Computed values

Formula & Space group & System & Functional & Calculated bandgap energy [eV] & measured \\
\hline
CsBrF & I4/mmm & - & DFT-PBEsol & 2.58 & - \\
iridarsenite (iridium diarsenide) & P2$_1$/c & - & DFT (r2SCAN) & 0.89 & optical gap = 1.0 eV (298 K, approximate) \\
demicheleite-(Cl) (BiSCl) & Pnma & -1% biaxial strain in the (001) plane & PBE+D3(BJ) & 1.84 & unstrained BiSCl (Pnma): band gap = 1.9 eV (powder) \\
Li4ZrO4 & Cmcm & - & DFT-PBEsol & 4.38 & - \\